Simulation summary

MnNi6Zn (#123), neutral nickel vacancy (V_Ni) (site 1 of 2), supercell size: 32 atoms by DFT-r2SCAN -> mean outward displacement of first-shell atoms from the defect site -0.018 angstrom, maximum displacement of a host atom from its unrelaxed position 0.059 angstrom
CaTiO3 (Imma) by DFT-HSE06 -> computed largest spacing between adjacent energy levels near the Fermi level 3.737 eV, computed energy of the lowest unoccupied state relative to the highest occupied state 3.737 eV [observed: CaTiO3 (Pnma): band gap 3.4 eV (n-type)]
Hf2Zr3Sb3 (#193), titanium substitutional on hafnium (Ti_Hf), 1 of 8 replaced by DFT-r2SCAN -> substitution energy E_sub -0.2 eV
TaNb2MoS8 (#25), neutral niobium vacancy (V_Nb) (site 1 of 2), relative to the pure elements, supercell of 24 atoms by HSE06+D3(BJ) (remark: doubtful: it includes the strain energy of another functional's geometry) -> E_f 6.8 eV
HfZr2TiN4(110) surface (#99), film 11.2 angstroms in thickness by r²SCAN+SOC (remark: doubtful: it includes the strain energy of another functional's geometry) -> specific surface energy 1.5 J/m2
Co2ZnAl3(110) surface (#123), film 8.1 angstroms in thickness by DFT-PBEsol -> magnetic moment per atom 0.0 μB/atom
Sc4RuRh2Sn (R-3m), neutral Sc vacancy (11-fold site), 32-atom cell by DFT-PBEsol -> DOS within ~0.4 eV of E_F 0.551 states/eV per atom
Ta3Nb2VC6 (P3m1), Ti substituting for Ta (site 2 of 3), 1 in 12 by SG4 (remark: doubtful: the result may owe much to the strain of another method's geometry) -> DOS within ~0.4 eV of E_F 0.367 states/eV per atom
InGa3N2As2 (#156), neutral arsenic vacancy (V_As) (next to 1 Ga and 3 In), supercell size: 32 atoms by DFT-r2SCAN -> mean outward displacement of first-shell atoms from the defect site -0.109 angstrom, maximum displacement of a host atom from its unrelaxed position 0.521 angstrom
Au15AgIn4 (#123), tin substitutional on indium (Sn_In) (site 2 of 2), 1 of 8 replaced by SG4 (remark: doubtful: it includes the strain energy of another functional's geometry) -> substitution energy E_sub 0.3 eV
Ag2AlTe3 (Cc), neutral Te vacancy (site 3 of 3), 36-atom cell by DFT-r2SCAN -> DOS within ~0.4 eV of E_F 0.413 states/eV per atom
YPd4Au3 (Pmma), Pt substituting for Au (site 2 of 3), 1 in 12 by MS0 (remark: doubtful: it includes the strain energy of another functional's geometry) -> substitution energy E_sub 0.2 eV
TlCuSe (#129), freestanding sheet, 2L by r²SCAN+rVV10 -> computed VBM–CBM gap 0.4 eV [observed: TlCuSe (P4/nmm): band gap 0.56 eV (polycrystal, doped, Arrhenius fit of Hall carrier density)]
Ti4GaC2S (#187), mercury substitutional on gallium (Hg_Ga), 1 of 4 replaced by vdW-DF2 -> DOS within ~0.4 eV of E_F 0.408 states/eV per atom
Pd3Nb6S17Br (Cm) by DFT-r2SCAN -> DOS within ~0.4 eV of E_F 0.169 states/eV per atom
Co4PdAl5(110) surface (#123), film 6.0 angstroms in thickness by HISS -> DOS within ~0.2 eV of E_F 0.221 states/eV per atom, spin polarisation near the Fermi level 23.50 %, maximum atom-resolved spin moment 1.786 μB